Compound  Space group  lab value  Theory  Remark  ΔHf [eV per atom]
tetragonal zinc aluminum oxide ZnAl2O4  P-42m  ZnAl2O4 (cubic, Fd-3m): formation enthalpy = -2067 kJ/mol  MACE-MPA-0 (machine-learned potential)  -  -2.61
monoclinic ZrTeS4  P2/m  -  vdW-DF-cx  -  -1.03
monoclinic Ge2Bi2Te5  Cm  Ge2Bi2Te5 (P-3m1): formation enthalpy = -210 kJ/mol (powder, 298 K, EMF of concentration cells)  MACE-MPA-0 (machine-learned potential)  -  -0.15
orthorhombic ruthenium gold nickel silicide RuAuNi4Si6  Pmm2  -  OFR2  -  -0.30
cubic HfFeHg4 intermetallic  F-43m  -  vdW-DF2  doubtful: it includes the strain energy of another functional's geometry  0.81
rhombohedral magnesium titanium chloride MgTiCl6  R-3  -  vdW-DF3-opt1  -  -1.85
monoclinic Hf3Ni4Zn2 intermetallic  C2/m  -  PBEsol  -  -0.39
orthorhombic CuAg5 intermetallic  Cmmm  -  PET-OMat-S (machine-learned potential)  -  0.05
rhombohedral ordered Hg2Se0.5S0.5  R-3m  -  MACE-MPA-0 (machine-learned potential)  -  0.03
VMnFeGa  P-43m  -  PBEsol  -  -0.30
rhombohedral iridium boride Ir4B  R-3m  -  HSE06  doubtful: it includes the strain energy of another functional's geometry  -0.01
tetragonal barium magnesium silver silicide BaMg2AgSi  I4mm  -  PBEsol+D3(BJ)  doubtful: it includes the strain energy of another functional's geometry  -0.31
orthorhombic scandium iron silicide ScFeSi  Pnma  -  MS2  doubtful: it includes the strain energy of another functional's geometry  -0.54
tetragonal ZrCrW intermetallic  P-4m2  -  PBEsol  -  -0.06
BeZn6S7  R3m  -  PET-OMat-S (machine-learned potential)  -  -0.83
rhombohedral gold tantalum bromide AuTaBr6  R-3  -  SevenNet-0 (machine-learned potential)  -  -0.76
MoAu8  I4/mmm  -  r2SCAN  doubtful: it includes the strain energy of another functional's geometry  0.21
Tl3NbP2Cl2  Fmm2  -  MS2  doubtful: it includes the strain energy of another functional's geometry  -0.32
rhombohedral hafnium titanium vanadium nitride HfTi2V2N5  R3m  -  SevenNet-l3i5 (machine-learned potential)  -  -1.45
tetragonal NbFe2Al intermetallic  P4/mmm  -  TPSS  doubtful: it includes the strain energy of another functional's geometry  -0.27
LaScSb  I4/mmm  -  N12  -  -0.90
Ba2Tl2O5  Ima2  -  MACE-MPA-0 (machine-learned potential)  -  -1.72
tetragonal tantalum phosphide TaP  I41md  -  PBEsol  -  -1.02
monoclinic Zn3SeTe2  C2/c  -  MACE-MPA-0 (machine-learned potential)  -  -0.28
rhombohedral ReSSe  R3m  -  WC  doubtful: it includes the strain energy of another functional's geometry  -0.25
HfAlNbN3  P3m1  -  RPA@r²SCAN  -  -1.33
rhombohedral LaFCl2  R3m  -  r2SCAN  doubtful: it includes the strain energy of another functional's geometry  -3.34
triclinic C10H10Au2Cl2N2Se2  P-1  -  PBEsol+D3(BJ)  doubtful: it includes the strain energy of another functional's geometry  0.03
tetragonal Rh4Co2In2BC  I4/mmm  -  PBEsol  -  -0.22
orthorhombic Ag2HgGeO4  Aem2  -  PBEsol  -  -0.67
PbHg2S2Se  C2  -  rev-vdW-DF2  -  -0.31
Hf2MnSe3S3  Cm  -  PBEsol  doubtful: it includes the strain energy of another functional's geometry  -1.10